Simulation summary

Compound  Symmetry  System  Method  Result  expt.
TaOS  Pmn2_1  1.5 GPa  DFT-PBEsol  unit cell dimension a 3.094 Å; cell parameter along the b axis 5.634 Å; cell length c 5.187 Å; D_calc 8.411 g/cm^3; mean nearest-neighbour distance 2.107 Å; minimum distance from S to its nearest neighbors 2.355 Å  -
ordered In0.5Ga0.5AlO3  Cm  (010) plane strained biaxially by -1.5%  DFT-PBEsol  unit cell dimension a 12.16 Å; cell parameter along the b axis 3.103 Å; cell length c 5.770 Å; D_calc 5.237 g/cm^3; mean nearest-neighbour distance 1.840 Å; minimum distance from Ga to its nearest neighbors 1.811 Å  -
NbMnCoAl  F-43m  -  DFT-PBEsol  unit cell dimension a 5.888 Å; D_calc 7.606 g/cm^3; mean nearest-neighbour distance 2.550 Å; minimum distance from Co to its nearest neighbors 2.550 Å; longest Co–neighbour distance in the first coordination sphere 2.550 Å  -
Hf4CN3  Cmmm  +0.5% biaxial strain in the (001) plane  DFT-PBE  unit cell dimension a 6.506 Å; cell parameter along the b axis 9.195 Å; cell length c 3.226 Å; D_calc 13.22 g/cm^3; mean nearest-neighbour distance 2.281 Å; minimum distance from C to its nearest neighbors 2.271 Å  -
Sr2AlTaO6  P4/mmm  4 GPa  DFT (r2SCAN)  unit cell dimension a 3.908 Å; cell length c 7.746 Å; D_calc 6.725 g/cm^3; mean nearest-neighbour distance 2.069 Å; minimum distance from Ta to its nearest neighbors 1.952 Å; longest Ta–neighbour distance in the first coordination sphere 1.954 Å  -
NbFeAl  Cm  -  DFT-PBE  unit cell dimension a 8.505 Å; cell parameter along the b axis 4.997 Å; cell length c 8.165 Å; angle between the a and c axes of the conventional cell 90.00 deg  -
InGaO3  R3c  (0001) plane strained biaxially by +0.8%  DFT-PBEsol  unit cell dimension a 5.303 Å; cell length c 13.70 Å; D_calc 6.940 g/cm^3; mean nearest-neighbour distance 1.986 Å; minimum distance from In to its nearest neighbors 2.123 Å; longest In–neighbour distance in the first coordination sphere 2.256 Å  -
Ge2Si3  R-3m  -  DFT-PBE  unit cell dimension a 3.943 Å; cell length c 48.29 Å; D_calc 3.518 g/cm^3; mean nearest-neighbour distance 2.401 Å; minimum distance from Si to its nearest neighbors 2.372 Å; longest Si–neighbour distance in the first coordination sphere 2.423 Å  -
ordered Sr0.5Ca0.5RuO3  I-42m  -  DFT-PBE  unit cell dimension a 5.489 Å; cell length c 7.995 Å; D_calc 5.871 g/cm^3; mean nearest-neighbour distance 2.095 Å  -
C  R-3m  (0001) plane strained biaxially by +1%  rev-vdW-DF2  unit cell dimension a 2.493 Å; D_calc 2.185 g/cm^3; mean nearest-neighbour distance 1.439 Å; minimum distance from C to its nearest neighbors 1.439 Å; longest C–neighbour distance in the first coordination sphere 1.439 Å; strain component in the direction normal to (0001) 0.323 %  unstrained C (phase not stated): density 2.25 g/cm³ (black form)
BaNi2AsSb  I4mm  -  DFT-PBEsol  unit cell dimension a 4.267 Å; cell length c 11.49 Å; D_calc 7.164 g/cm^3; mean nearest-neighbour distance 2.593 Å; minimum distance from Ni to its nearest neighbors 2.346 Å; longest Ni–neighbour distance in the first coordination sphere 2.500 Å  -
WMo3S8  Pmm2  -1% biaxial strain in the (010) plane  PBE+D3(BJ)  unit cell dimension a 3.118 Å; cell parameter along the b axis 12.13 Å; cell length c 5.401 Å; D_calc 5.921 g/cm^3; mean nearest-neighbour distance 2.394 Å; minimum distance from Mo to its nearest neighbors 2.392 Å  -
SnPtS2Se2  C2/m  -  PBE+D3(BJ)  unit cell dimension a 12.21 Å; cell parameter along the b axis 3.732 Å; cell length c 6.415 Å; D_calc 7.009 g/cm^3; mean nearest-neighbour distance 2.472 Å; angle between the a and c axes of the conventional cell 119.7 deg  -
ordered Cd0.5Hg0.5Se  P3m1  -  DFT-PBE  unit cell dimension a 4.413 Å; cell length c 7.202 Å; D_calc 6.439 g/cm^3; mean nearest-neighbour distance 2.698 Å; minimum distance from Hg to its nearest neighbors 2.708 Å; longest Hg–neighbour distance in the first coordination sphere 2.717 Å  -
cubic BaTiO3  Pm-3m  -  DFT-PBE  unit cell dimension a 4.033 Å; D_calc 5.902 g/cm^3; mean nearest-neighbour distance 2.184 Å; d_min(Ti–any atom) 2.017 Å  a = 3.996 Å (cubic perovskite), density 6 g/cm³ (cubic perovskite)
YInSi2O7  C2  uniaxial strain ε = -1% along [001]  DFT-PBE  unit cell dimension a 6.837 Å; cell parameter along the b axis 8.920 Å; cell length c 4.715 Å; D_calc 4.387 g/cm^3; mean nearest-neighbour distance 1.746 Å; minimum distance from In to its nearest neighbors 2.183 Å  -
ZnTe  -  (111) plane strained biaxially by +2%  DFT-PBE  unit cell dimension a 6.241 Å; D_calc 5.277 g/cm^3; mean nearest-neighbour distance 2.679 Å; minimum distance from Zn to its nearest neighbors 2.679 Å; longest Zn–neighbour distance in the first coordination sphere 2.710 Å; strain component in the direction normal to (111) -1.108 %  unstrained ZnTe (F-43m): density 5.54 g/cm³ (286 K); unstrained ZnTe (zincblende, F-43m): a = 6.09 Å (300 K)
Pt3NiGeSi3  Pm  7.5 GPa  DFT-PBEsol  unit cell dimension a 5.424 Å; cell parameter along the b axis 3.524 Å; cell length c 5.831 Å; D_calc 11.93 g/cm^3; mean nearest-neighbour distance 2.361 Å; minimum distance from Ni to its nearest neighbors 2.338 Å  -
HfSn3S2Se6  P3m1  -  PBE+D3(BJ)  unit cell dimension a 3.770 Å; cell length c 23.97 Å; D_calc 6.036 g/cm^3; mean nearest-neighbour distance 2.668 Å; minimum distance from Sn to its nearest neighbors 2.616 Å; longest Sn–neighbour distance in the first coordination sphere 2.712 Å  -
NaLi6Sc  R-3m  -  DFT-PBEsol  unit cell dimension a 4.978 Å; cell length c 24.54 Å; D_calc 1.036 g/cm^3; mean nearest-neighbour distance 2.973 Å  -
BaAgNiP2  I-4m2  -  DFT-PBEsol  unit cell dimension a 4.115 Å; cell length c 11.53 Å; D_calc 6.223 g/cm^3; mean nearest-neighbour distance 2.592 Å  -
ordered Ta0.5Nb0.5C  P-6  7.5 GPa  DFT-PBE  unit cell dimension a 5.242 Å; cell length c 6.003 Å; D_calc 10.39 g/cm^3; mean nearest-neighbour distance 2.153 Å; minimum distance from C to its nearest neighbors 2.136 Å; longest C–neighbour distance in the first coordination sphere 2.197 Å  -
TaSiC2  P6_3mc  -  DFT (r2SCAN)  unit cell dimension a 3.230 Å; cell length c 21.74 Å; D_calc 7.884 g/cm^3; mean nearest-neighbour distance 1.962 Å  -
epsilon-InSe  -  -  PBE+D3(BJ)  unit cell dimension a 4.036 Å; cell length c 16.61 Å; D_calc 5.491 g/cm^3; mean nearest-neighbour distance 2.661 Å  a = 4.005, c = 16.64 Å (X-ray diffraction); InSe (phase not stated): density 5.55 g/cm³
thiospinel FeIn2S4  -  -  DFT-PBEsol  unit cell dimension a 10.50 Å; D_calc 4.748 g/cm^3; mean nearest-neighbour distance 2.378 Å; minimum distance from Fe to its nearest neighbors 2.281 Å; longest Fe–neighbour distance in the first coordination sphere 2.281 Å  a = 10.618 Å (indite, disordered cation model), density 4.67 g/cm³ (indite)
Na2Co5Si4O14  P-1  -  PBE+U  unit cell dimension a 5.583 Å; cell parameter along the b axis 7.738 Å; cell length c 8.220 Å  -
Ta3Nb4N7  I4/mmm  57% unlike-species pairs, I4/mmm ordering  DFT-PBE  unit cell dimension a 3.110 Å; cell length c 31.31 Å; D_calc 11.11 g/cm^3; mean nearest-neighbour distance 2.192 Å  -
SrPbTi2S6  P4/mmm  -  DFT-PBEsol  unit cell dimension a 4.708 Å; cell length c 9.429 Å; D_calc 4.632 g/cm^3; mean nearest-neighbour distance 2.548 Å; minimum distance from Pb to its nearest neighbors 3.318 Å; longest Pb–neighbour distance in the first coordination sphere 3.329 Å  -
LiLu4FeO8  Cmmm  -  PBE+U  unit cell dimension a 5.204 Å; cell parameter along the b axis 11.64 Å; cell length c 5.191 Å  -
Heusler VFe2Al  -  -  DFT-PBE  unit cell dimension a 5.719 Å; D_calc 6.734 g/cm^3; mean nearest-neighbour distance 2.476 Å; minimum distance from Fe to its nearest neighbors 2.476 Å; longest Fe–neighbour distance in the first coordination sphere 2.476 Å  a = 5.763 Å (powder X-ray diffraction)
B20 NiSi  -  -  DFT-PBE  unit cell dimension a 4.520 Å; D_calc 6.244 g/cm^3; mean nearest-neighbour distance 2.367 Å; minimum distance from Si to its nearest neighbors 2.367 Å; longest Si–neighbour distance in the first coordination sphere 2.450 Å  NiSi (orthorhombic, Pnma): density 5.92 g/cm³ (theoretical density)
RbCuNiF6  C2/c  -  PBE+U  unit cell dimension a 10.26 Å; cell parameter along the b axis 10.27 Å; cell length c 7.222 Å; angle between the a and c axes of the conventional cell 134.6 deg  -